[r²SCAN] RhMo2O6 (P42/mnm), (110) surface: surface energy = 0.88 J/m2
[HSE06] rhombohedral indium(II) sulfide (InS) (#160): computed band gap = 1.66 eV; vs experiment: InS (orthorhombic, Pnnm): band gap 2.11 eV (single crystal, 10 K, optical absorption)
[r²SCAN] TiCu3 (P63/mmc): net moment = 0.00 μB/atom
[r²SCAN] rhombohedral Cr4S7TeZn (#160): largest atomic moment = 2.65 μB, magnetisation = 0.47 T, size of the spin polarisation at Fermi level = 68 %, lead of parallel spins over the best other order = 38 meV per magnetic atom
[r²SCAN] NaZr6Co4As7 (P3m1): energy of formation = -0.93 eV/atom
[r²SCAN] orthorhombic Mn2N3Ta (#36): density = 7.09 g/cm³, energy above competing phases = 11 meV/atom, cohesive energy = 5.68 eV/atom
[r²SCAN] CaYNi4 (Immm), interstitial H: binding energy of one added H atom = 0.20 eV, volume that one added H atom takes up = 1.5 Å³, change of the cell's net moment with one H atom added = 0.00 μB
[the study of a defect in DD-RSH-CAM (with r2SCAN+rVV10's lattice and size correction)] cubic strontium carbodiimide (SrCN2) (#205), N vacancy: anion vacancy's donor level below the conduction-band bottom, by DD-RSH-CAM = 2.14 eV, defect's acceptor level by DD-RSH-CAM, above the valence-band top = 5.68 eV, defect's deepest level by DD-RSH-CAM, from the nearer band edge = 2.14 eV
[r²SCAN] full-Heusler Co2ScSi: volume = 12.5 Å³/atom
[r2SCAN+rVV10] monoclinic Li2MgSe4Sn (#7): net moment = 0.00 μB/atom
[r2SCAN+rVV10] monoclinic strontium calcium orthosilicate (SrCaSiO4) (#14): bulk modulus = 99 GPa
[rev-vdW-DF2] AuI (Cmcm): net moment = 0.00 μB/atom
[r²SCAN] Sr2ZnSnN2 (P4mm), (110) surface: adsorption energy of whole NH3 in r2SCAN = -0.56 eV
[r2SCAN+rVV10] beta′-diarsenic tritelluride (#11): shear modulus = 20 GPa, Young's modulus = 48 GPa
[r²SCAN] triclinic AcBi12O36Sc11 (#1): volume = 14.0 Å³/atom
[r²SCAN] monoclinic Ac2MgN4Si (#11): energy of formation = -1.36 eV/atom
[r2SCAN+rVV10, against HSE06's band edges] SnWO4 (P21/c), N on O's site (remark: relaxed again to a c axis 8% shorter than its try's): defect's donor level, below the conduction-band bottom = 2.12 eV, defect's acceptor level, above the valence-band top = 0.96 eV, depth of N's deepest level = 0.96 eV
[r²SCAN] orthorhombic zinc germanium dinitride (#33), (210) surface plane (remark: may be polar): surface energy = 1.97 J/m2
[r2SCAN+rVV10] Zn2AsBr (Pna21), (010) surface: surface energy = 0.44 J/m2
[r²SCAN] monoclinic ordered Na0.5Li0.5La2CoO6 (#14): energy of formation = -2.53 eV/atom
[GGA-PBEsol] monoclinic ordered Ba1.5Sr0.5Si (#11): density = 4.36 g/cm³, energy above competing phases = -1 meV/atom, states at Fermi level = 0.02 per eV per atom
[HSE06] BaMg3CdTe5 (P213): computed band gap = 2.66 eV
[r²SCAN] trigonal Au3CTi2 (#164), (0001) surface plane: surface energy = 0.92 J/m2
[r²SCAN] orthorhombic BBaC2La2O (#63), (100) surface plane: surface energy = 0.62 J/m2